Calculated properties

Q: What does PBE give for CoSiTi in No. 189 (uniaxial strain ε = -2% along [1-100])?
A: The strain averaged over the two transverse directions is 0.581 %.

Q: What does r2SCAN give for Ac3Si in No. 194?
A: The average DOS within approximately ±0.2 eV of the Fermi level is 0.903 states/eV per atom.

Task: estimate the PBEsol result for MnP-type nickel monosilicide in No. 62.
Answer: unit-cell edge length a 5.135 Å, unit-cell parameter b 3.317 Å, lattice parameter c 5.547 Å, density ρ 6.100 g cm⁻³ and average nearest-neighbor distance 2.265 Å
Experiment gives NiSi (Pnma) a = 5.173, b = 3.338, c = 5.605 Å (diffraction, on the paper's own axes) and a density of 5.92 g/cm³.

Task: estimate the PET-OMAD-S (machine-learned potential) result for AlRu2Ta in No. 123 (+1.5% uniaxial deformation along [100], cell otherwise fixed).
Answer: E(ε) − E(0) 3.886 meV per atom and applied uniaxial stress (σ > 0 for tension) 5.722 GPa